Simulation summary

RPBE predicts that Li2AgSn (Fm-3m, cubic) has a theoretical energy gap of 0.00 eV. PBE0@PBE predicts that Ge4SSe2Te (Pm, monoclinic) (Pm-type order, 67% pairs of dissimilar atoms) has a theoretical energy gap of 1.56 eV. HSE06@PBE predicts that K5SnAs3 (P21/c, monoclinic) has a theoretical energy gap of 1.26 eV. rVV10+U predicts that Mn2OSe (P-4m2) (+1% biaxial strain in the (001) plane) has a theoretical energy gap of 0.50 eV. DFT-r2SCAN gives defect chalcopyrite HgGa2Se4 (I-4, tetragonal) a theoretical energy gap of 1.38 eV. In the lab, it shows a band gap of 1.95 eV (single crystal, photoelectric measurements). DFT-PBEsol predicts that Ta3NbO10 (Pm, monoclinic) (at p = 20 GPa) has a theoretical energy gap of 2.19 eV. DFT (LDA) gives cubic perovskite CsZnF3 a theoretical energy gap of 3.77 eV. DFT-HSE06 gives Ga4HfGeSi2O14 (Cm, monoclinic) a theoretical energy gap of 4.79 eV. DFT-HSE06 gives Sr2ScTe3F (I4mm, tetragonal) (at p = 3 GPa) a theoretical energy gap of 1.47 eV. PBE0 gives wurtzite HgS (P63mc) (on the lattice of CdS) a theoretical energy gap of 1.14 eV. Experiment gives unstrained HgS (cinnabar (alpha), P3121) a band gap of 2.1 eV (direct). DFT-HSE06 gives MgZnO2 (P-4m2) a theoretical energy gap of 3.41 eV. In experiments on MgZnO2 (alloy, P63mc), the band gap is 4.5 eV (film). DFT-PBE predicts that K3GaTe3 (P21/c) has a theoretical energy gap of 1.69 eV. mBJ gives GeSi9 (Imm2) a theoretical energy gap of 1.17 eV. LAK gives Ta2CrN3 (P-62m, hexagonal) (at p = 3 GPa) a theoretical energy gap of 0.00 eV. MS2 gives AgBi2S3Br (P21/m, monoclinic) (under uniaxial strain of -1.2% in the [100] direction) a theoretical energy gap of 0.79 eV. mBJ predicts that InAlS3 (R-3, rhombohedral) has a theoretical energy gap of 2.51 eV. LAK gives KAsGeO (R3m, rhombohedral) a theoretical energy gap of 0.72 eV. HSE06@PBE predicts that HfZrO4 (Cmmm, orthorhombic) (at p = 12 GPa) has a theoretical energy gap of 5.83 eV. HSE06+D4 predicts that CaZn3O4 (R3m, rhombohedral) (under uniaxial strain of -1.2% in the [11-20] direction) has a theoretical energy gap of 2.66 eV. HSE06@PBE gives Rb3BrI2 (P4/mmm) (on the lattice of Cs3BrI2) a theoretical energy gap of 4.11 eV. PBE+D3(BJ) gives trigonal Se (-1.2% (10-10) biaxial strain) a theoretical energy gap of 0.54 eV. Experimentally, unstrained Se (P3121) has a band gap of 1.85 eV (300 K). DFT-PBEsol gives ScInN2 (P4/mmm, tetragonal) a theoretical energy gap of 0.58 eV. HSE06@PBE predicts that InGaAl2O6 (Cm, monoclinic) (+1.5% (010) biaxial strain) has a theoretical energy gap of 4.24 eV. PBE0@PBE predicts that WMo3S8 (P-6m2, hexagonal) (-1% (0001) biaxial strain) has a theoretical energy gap of 1.94 eV. vdW-DF-cx gives CrNaO2 (R-3m, rhombohedral) (at p = 10 GPa) a theoretical energy gap of 0.00 eV. HSE06@PBE predicts that SrLa2P2Cl2 (Cc) (+0.5% biaxial strain in the (001) plane) has a theoretical energy gap of 1.89 eV. DFT-HSE06 gives cubic perovskite KZnF3 (under uniaxial strain of -1.6% in the [001] direction) (remark: doubtful: the step to a band edge, which was taken from another method's bands, may not hold here) a theoretical energy gap of 5.98 eV. DFT-HSE06 gives antifluorite Mg2Ge (Fm-3m, cubic) a theoretical energy gap of 0.53 eV. Experimentally, it has a band gap of 0.57 eV (CaF2 type, indirect, optical). DFT-HSE06 predicts that InBNSb (P3m1, trigonal) (with the lattice vectors of InBNAs) has a theoretical energy gap of 0.00 eV. DFT-r2SCAN predicts that cubic BaNbO3 has a theoretical energy gap of 0.00 eV. revPBE gives InSn (Cmme, orthorhombic) a theoretical energy gap of 0.00 eV. As measured, InSn (phase not stated) has a band gap of 0 eV (a metal, no gap). DFT-PBE predicts that HgAlO2 (R-3m) (at 2 GPa) has a theoretical energy gap of 0.00 eV.